DFT results

According to HSE06+D3(BJ), ordered InSe<sub>2.5</sub>S<sub>0.5</sub> (P1) (remark: without LO-TO splitting) has a highest zone-center phonon frequency of 313 cm⁻¹.
According to PET-OMat-S (machine-learned potential), Al<sub>2</sub>Ga<sub>3</sub>P<sub>3</sub>Sb<sub>2</sub> (Imm2) (-1% isotropic strain within the (001) plane) (remark: without LO-TO splitting) has a highest zone-center phonon frequency of 408 cm⁻¹.
At the CHGNet 0.3.0 (machine-learned potential) level, Co4AlIn2Ge (Pmmm) (+4.5% biaxial strain in the (001) plane) (remark: without LO-TO splitting) shows a highest zone-center phonon frequency of 256 cm⁻¹.
According to r2SCAN meta-GGA, PbTiO<sub>3</sub> (lead titanium oxide) (P2<sub>1</sub>/m) (+1.5% isotropic strain within the (100) plane) (remark: without LO-TO splitting) has a highest zone-center phonon frequency of 801 cm⁻¹. Measurements on unstrained PbTiO3 (tetragonal, P4mm) find a highest zone-centre phonon of 794 cm⁻¹ (single crystal, A1(LO3) mode, Raman).
According to DFT (PBEsol), Na4Ta3NbO12 (Im-3m) (remark: without LO-TO splitting) has a highest zone-center phonon frequency of 933 cm⁻¹.
At the r2SCAN meta-GGA level, Zr<sub>5</sub>Ru<sub>3</sub> intermetallic (P4/mmm) (remark: without LO-TO splitting) shows a highest zone-center phonon frequency of 251 cm⁻¹.
At the N12 level, ordered HgSe<sub>0.75</sub>S<sub>0.25</sub> (Amm2) (under uniaxial strain of -4.5% in the [010] direction) (remark: without LO-TO splitting) shows a highest zone-center phonon frequency of 222 cm⁻¹.
At the DFT-LDA level, the sodium tin zirconium selenide Na<sub>2</sub>SnZrSe<sub>4</sub> (P2/m) (remark: without LO-TO splitting) shows a highest zone-center phonon frequency of 229 cm⁻¹.
According to MACE-MPA-0 (machine-learned potential), Hf<sub>3</sub>Mn<sub>2</sub>In intermetallic (Cmmm) (lattice parameters set to Hf<sub>3</sub>Ti<sub>2</sub>In values) (remark: without LO-TO splitting) has a highest zone-center phonon frequency of 149 cm⁻¹.
According to DFT-LDA, SnAg2BeS4 (I-42m) (remark: without LO-TO splitting) has a highest zone-center phonon frequency of 571 cm⁻¹.
At the HSE06 hybrid DFT level, MoPd4 (I4/m) (+1% biaxial strain in the (001) plane) (remark: without LO-TO splitting) shows a highest zone-center phonon frequency of 216 cm⁻¹.
According to DFT (PBEsol), Zr<sub>2</sub>Ag<sub>3</sub> intermetallic (P4/nmm) (+2% isotropic strain within the (100) plane) (remark: without LO-TO splitting) has a highest zone-center phonon frequency of 213 cm⁻¹.
At the DFT (PBEsol) level, L12 Pt<sub>3</sub>Ti ([111] axis strained by +2%, remaining dimensions unchanged) (remark: without LO-TO splitting) shows a highest zone-center phonon frequency of 175 cm⁻¹.
According to rigid-ion Morse (force field), Ni<sub>2</sub>SiO<sub>4</sub> (dinickel orthosilicate) (Fd-3m) (+3% (111) biaxial strain, out-of-plane dimension fixed) (remark: without LO-TO splitting) has a highest zone-center phonon frequency of 832 cm⁻¹. When unstrained Ni2SiO4 (Fd-3m) is measured, the highest zone-centre phonon is 848 cm⁻¹ (Raman).
At the DFT (PBEsol) level, zincblende magnesium selenide (-1.2% isotropic strain within the (111) plane) (remark: without LO-TO splitting) shows a highest zone-center phonon frequency of 277 cm⁻¹.
According to DFT (PBEsol), LiNbRhTl intermetallic (F-43m) (remark: without LO-TO splitting) has a highest zone-center phonon frequency of 396 cm⁻¹.
According to r2SCAN meta-GGA, SiO<sub>2</sub> (silicon(IV) oxide) (Cc) (-0.8% isotropic strain within the (010) plane) (remark: without LO-TO splitting) has a highest zone-center phonon frequency of 1253 cm⁻¹. Experiment gives unstrained SiO2 (P42/mnm) a highest zone-centre phonon of 966.2 cm⁻¹ (Raman).
At the DFT (PBEsol) level, the magnesium tantalum sulfide MgTa<sub>2</sub>S<sub>6</sub> (Imm2) (remark: without LO-TO splitting) shows a highest zone-center phonon frequency of 471 cm⁻¹.
According to rev-vdW-DF2, B<sub>2</sub>AsN (P-4m2) (+0.5% isotropic strain within the (001) plane) (remark: without LO-TO splitting) has a highest zone-center phonon frequency of 832 cm⁻¹.
At the r2SCAN meta-GGA level, Tl<sub>2</sub>Al<sub>2</sub>SSe<sub>3</sub> (P3m1) (-3% isotropic strain within the (0001) plane) (remark: without LO-TO splitting) shows a highest zone-center phonon frequency of 416 cm⁻¹.
According to r2SCAN meta-GGA, ordered BeSe<sub>0.5</sub>Te<sub>0.5</sub> (I-42d) (remark: without LO-TO splitting) has a highest zone-center phonon frequency of 568 cm⁻¹.
According to HSE06 hybrid DFT, ordered AlSb<sub>0.6</sub>As<sub>0.4</sub> (Cm) (+2.25% isotropic strain within the (001) plane) (remark: without LO-TO splitting) has a highest zone-center phonon frequency of 341 cm⁻¹.
According to HSE06+D3(BJ), Bi3S3O2 (I4/mmm) (+0.8% biaxial strain in the (001) plane) (remark: without LO-TO splitting) has a highest zone-center phonon frequency of 558 cm⁻¹.
At the DFT (PBEsol) level, SnCs<sub>2</sub>Cl<sub>2</sub>I<sub>2</sub> (I4/mmm) (+1.6% (100) biaxial strain, out-of-plane dimension fixed) (remark: without LO-TO splitting) shows a highest zone-center phonon frequency of 113 cm⁻¹.